{"formula": "TiNbSi4", "sg": "Amm2, No. 38", "case": "(010) surface plane, 5.3 Å film", "xc": "PBE", "vacuum work function [eV]": 4.53}
{"formula": "bcc Fe", "sg": "Im-3m, No. 229", "case": "(001) surface plane, 9.8 Å film", "xc": "PBEsol", "vacuum work function [eV]": 4.04, "measured": "work function 4.67 eV ((001) face)"}
{"formula": "ZrTiSi2", "sg": "Pmn21", "case": "(100) surface, 5.6 Å film", "xc": "PBE", "vacuum work function [eV]": 3.65}
{"formula": "rutile MoO2", "sg": "P42/mnm", "case": "(100) surface, 11.7 Å film", "xc": "AM05", "vacuum work function [eV]": 4.64, "measured": "MoO2 (P21/c): work function 5.9 eV (photoemission spectroscopy)"}
{"formula": "NbSSe", "sg": "R3m", "case": "sheet, 2 layers", "xc": "PBE", "remark": "doubtful", "vacuum work function [eV]": 5.87}
{"formula": "MoB2", "case": "(11-20)-oriented film, about 11 Å thick, with Nb for the outermost Mo", "xc": "rev-vdW-DF2", "vacuum work function [eV]": 5.02}
{"formula": "Nb2CN", "sg": "Imm2, No. 44", "case": "(100) surface plane, 9.0 Å film", "xc": "PBE", "vacuum work function [eV]": 3.93}
{"formula": "Ca2PdCd", "case": "(010)-oriented film, about 8 Å thick (on the ordered crystal's own axes), with Sr for the outermost Ca", "xc": "rVV10", "vacuum work function [eV]": 3.00}
{"formula": "epsilon-Ti2N", "case": "(100) surface plane, 12.4 Å film", "xc": "PBE", "vacuum work function [eV]": 3.30}
{"formula": "Li5In4", "sg": "P-3m1, No. 164", "case": "(0001) surface plane, 8.8 Å film", "xc": "LDA", "vacuum work function [eV]": 3.07}
{"formula": "Cr2In", "sg": "I4/mmm", "case": "(110) surface, 6.4 Å film", "xc": "r²SCAN", "vacuum work function [eV]": 4.60}
{"formula": "TiCrO4", "sg": "Cmmm, No. 65", "case": "(010) surface plane, 6.5 Å film", "xc": "PBE", "vacuum work function [eV]": 6.03}